{"compound": "ZrTiB4", "space_group": "P6/mmm, No. 191", "system": "1:1 superlattice", "method": "LDA", "density of states within about 0.4 eV of the Fermi level [states/eV per atom]": 0.125}
{"compound": "YIn3Cu4O8", "space_group": "R-3m, No. 166", "method": "r2SCAN", "highest zone-centre vibration of the computed cell [cm⁻¹]": 670.9, "energy of mixing from YCuO2 and InCuO2 in the R-3m structure [meV/atom]": 19.77}
{"compound": "Sr5CaMg2Ag4", "space_group": "I4/mmm, No. 139", "method": "HSE06", "theoretical band gap [eV]": 0.0}
{"compound": "Ca2SrCl6", "space_group": "P-62m, No. 189", "method": "MACE-MPA-0+D3(BJ) (machine-learned potential)", "remark": "doubtful: the cell is unstable against strain in DFT", "elastic constant C11 [GPa]": 1.69, "elastic constant C12 [GPa]": 108.9, "elastic constant C13 [GPa]": 29.64, "elastic constant C33 [GPa]": 53.07, "elastic constant C44 [GPa]": 23.25}
{"compound": "AlB2PAs2", "space_group": "Imm2", "system": "+2% uniaxial strain along [010]", "method": "evGW0@r²SCAN", "theoretical smallest direct gap [eV]": 1.971}
{"compound": "V3Se2", "space_group": "I4/mmm", "system": "on the lattice of V3Te2", "method": "LDA", "density of states within about 0.2 eV of the Fermi level [states/eV per atom]": 0.835}
{"compound": "Au3Pd", "space_group": "P63/mmc, No. 194", "method": "PBEsol", "volume [Å³ per atom]": 16}
{"compound": "rhombohedral molybdenum disulphide", "system": "-2% uniaxial strain parallel to [1-100]", "method": "HSE06+D3", "theoretical band gap [eV]": 1.6}
{"compound": "TaW2Mo", "space_group": "Immm, No. 71", "system": "external pressure of 16 GPa", "method": "r2SCAN", "lowest optical phonon at the zone centre (negative if imaginary) [cm⁻¹]": 163.8}
{"compound": "Ir4PdAuZn6", "space_group": "I4/mmm, No. 139", "method": "PET-MAD-S 1.6 (machine-learned potential)", "shear modulus (Hill average) [GPa]": 68.67, "Young's modulus (Hill average) [GPa]": 182.0, "highest zone-centre vibration of the computed cell [cm⁻¹]": 230.3, "Poisson's ratio (Hill average)": 0.325, "longitudinal speed of sound in a polycrystal [km/s]": 4.263, "transverse speed of sound in a polycrystal [km/s]": 2.170}
{"compound": "Zr4C3O", "space_group": "Cmmm", "method": "PBEsol", "lowest optical phonon at the zone centre (negative if imaginary) [cm⁻¹]": 169.4, "electron-phonon coupling constant λ": 0.372, "electrons' mean free path at 300 K [nm]": 9.749}
{"compound": "GaAl2N3", "space_group": "P31m, No. 157", "method": "r2SCAN", "density [g/cm³]": 4.274, "mean distance to the nearest neighbour [Å]": 1.897, "lattice constant a [Å]": 5.422, "lattice constant c [Å]": 5.057, "mean distance from the N site to its 4 nearest neighbours [Å]": 1.911}
{"compound": "ZnAlBiTe", "space_group": "R3m", "method": "OFR2", "volume [Å³ per atom]": 30}
{"compound": "BaCuGa", "space_group": "P4/nmm", "system": "on the lattice of BaPdGa", "method": "PBEsol", "resistivity times mean free path, ρλ (along c) [10⁻¹⁶ Ω m²]": 44.82}
{"compound": "Sc2GaAlN4", "space_group": "P4/mmm, No. 123", "system": "external pressure of 1.5 GPa", "method": "PET-OMAD-S+D3(BJ) (machine-learned potential)", "volume [Å³ per atom]": 10}
{"compound": "Pd5ZnSe", "space_group": "P4/mmm", "method": "r2SCAN", "density [g/cm³]": 10.26, "mean distance to the nearest neighbour [Å]": 2.601, "lattice constant a [Å]": 3.955, "lattice constant c [Å]": 7.000, "mean distance from the Se site to its 8 nearest neighbours [Å]": 2.545, "measured": "a = 3.936, c = 6.913 Å (single crystal, 100 K, single-crystal synchrotron X-ray diffraction)"}
{"compound": "In5AlSb6", "space_group": "R3, No. 146", "method": "MS-B86bl", "remark": "doubtful: the gap is so narrow that the bands may be crossed or inverted", "theoretical smallest direct gap [eV]": 0.050}
{"compound": "Sc2AuIn", "space_group": "P4/mmm, No. 123", "method": "SG4", "formation energy [eV per atom]": -0.6}
{"compound": "ZnCdO2", "space_group": "P4/mmm, No. 123", "method": "PBEsol", "density of states within about 0.4 eV of the Fermi level [states/eV per atom]": 0.142, "energy of mixing from ZnO and CdO in the Fm-3m structure [meV/atom]": 105.7}
{"compound": "Ga3AlP2As2", "space_group": "Cm, No. 8", "method": "r2SCAN", "highest zone-centre vibration of the computed cell [cm⁻¹]": 432.4}
{"compound": "CdCu2GeTeSe3", "space_group": "Cm, No. 8", "system": "lattice parameters set to MgCu2GeTeSe3 values", "method": "r2SCAN", "mean distance to the nearest neighbour [Å]": 2.448, "mean distance from the Cd site to its 4 nearest neighbours [Å]": 2.692}
{"compound": "Sn2HfF8", "space_group": "C2/m, No. 12", "method": "HSE06", "theoretical smallest direct gap [eV]": 5.167, "hole mass (harmonic mean over directions) [m_e]": 1.079}
{"compound": "Hf2GaZn3", "space_group": "R-3m, No. 166", "method": "v2-sregTM", "density of states within about 0.2 eV of the Fermi level [states/eV per atom]": 0.780}
{"compound": "Au4Ag2ZnCd", "space_group": "I4/mmm", "system": "+2% uniaxial strain along [110]", "method": "r2SCAN", "mean transverse strain [%]": -0.903}